PBE0@PBE predicts that the (100) surface of CsCNS (Pnma) (11.9 Å film) has a calculated smallest direct gap of 5.965 eV.
GLLB-SC gives a (10-10)-oriented surface of 4H-SiC (d_slab = 5.4 Å, hydrogen termination) a calculated band gap of 5.01 eV. Measurements on bulk SiC (4H, P63mc) find a band gap of 3.23 eV (indirect).
r²SCAN predicts that tetragonal BaSrTi2O6 (P4/mmm, no. 123) has a calculated band gap of 2.21 eV. When BaSrTi2O6 (alloy, Pm-3m) is measured, the band gap is 3.46 eV (film, optical absorption edge).
GGA-PBEsol predicts that neutral C at an interstitial site in B20 NiSi (P2_13, no. 198) (supercell of 32 atoms) has a density of states within about 0.4 eV of the Fermi level of 0.335 states/eV per atom.
GGA-PBE gives gamma-MoC (P-6m2, no. 187) a density of states within about 0.2 eV of the Fermi level of 0.207 states/eV per atom and a mean Fermi velocity of 5.779 10⁵ m/s.
rev-vdW-DF2 predicts that the (010) surface of CoNiSi2 (Pmc21) (17.2 Å film) has a calculated band gap of 0.00 eV.
WC gives F at the O position in rhombohedral NiO (R-3m, no. 166) (1 in every 14 substituted) (remark: doubtful) a net spin moment of the cell of 0.000 μB and a largest spin moment on one atom of 1.288 μB.
PW91 predicts that orthorhombic ScTaGe4 (F222, no. 22) has a density of states within about 0.4 eV of the Fermi level of 0.369 states/eV per atom.
GGA-PBEsol predicts that monoclinic InGa3As2P2 (Pm, no. 6) has a calculated widest gap near the Fermi level of 0.423 eV and a calculated gap between filled and empty levels of 0.423 eV.
r²SCAN gives a (100)-oriented surface of tetragonal Hf3Ge2 (P4/mbm, no. 127) (film 3.5 angstroms in thickness) a density of states within about 0.2 eV of the Fermi level of 1.217 states/eV per atom.
GGA-PBEsol gives a (001)-oriented surface of rock-salt ScBi (film 9.0 angstroms in thickness) a work function of 4.08 eV.
r2SCAN+D4 gives N at the O position (site 4 of 4) in trigonal MgZn3O4 (P3m1, no. 156) (1 in every 16 substituted) a net spin moment of the cell of 1 μB and a largest spin moment on one atom of 0.421 μB.
GGA-PBEsol predicts that a (10-10)-cut slab of TaNbC2 (around 8 Å in thickness) has a density of states within about 0.2 eV of the Fermi level of 0.393 states/eV per atom.
GGA-PBEsol gives Zn at the Ni position in hexagonal CaNi2Si (P6_3/mmc, no. 194) (1 in every 16 substituted) a density of states within about 0.4 eV of the Fermi level of 0.532 states/eV per atom.
r²SCAN gives the (11-20) surface of Mg2CdZnO4 (P3m1) (5.0 Å film) a calculated smallest direct gap of 2.240 eV.
r²SCAN predicts that cubic CsK3Cl4 (Im-3m, no. 229) has a volume of 29.5 Å³/atom.
PET-OMAD-S (machine-learned potential) predicts that a neutral Nb-on-Ta antisite in orthorhombic TaNbP2 (Imm2, no. 44) (relative to the pure elements, supercell of 32 atoms) has a formation energy of -0.16 eV.
GGA-PBEsol gives a (100)-oriented surface of orthorhombic PdNiGe2 (Pmn2_1, no. 31) (film 7.0 angstroms in thickness) a surface energy of 1.47 J/m2.
HSE gives a two-dimensional (2D) nanosheet of monoclinic BiSb3Se2Te4 (Cm, no. 8) (3 ML) a calculated band gap of 0.49 eV.
optB86b-vdW gives a neutral S vacancy defect in galena (PbS) (sulfur-rich, 32 atoms/cell) (remark: doubtful: it includes the strain energy of another functional's geometry) a formation energy of 2.54 eV.
GGA-PBEsol predicts that a neutral Pb-on-Br antisite in tetragonal Pb2F2ClBr (P4mm, no. 99) (supercell of 24 atoms) has a mean outward shift of the defect site's first shell of neighbours of -0.002 Å and a largest shift of a host atom of 0.599 Å.
r²SCAN gives the (100) surface of Al5As4Sb (I-4m2) (8.2 Å film) (remark: doubtful: it includes the strain energy of another functional's geometry) a surface energy of 0.79 J/m2.
optB88-vdW predicts that trigonal ZrN (P-3m1, no. 164) has a density of states within about 0.4 eV of the Fermi level of 0.361 states/eV per atom.
vdW-DF-C09 predicts that a two-dimensional (2D) nanosheet of monoclinic Ga3Se2S (Cm, no. 8) (2 ML) has a calculated smallest direct gap of 1.686 eV.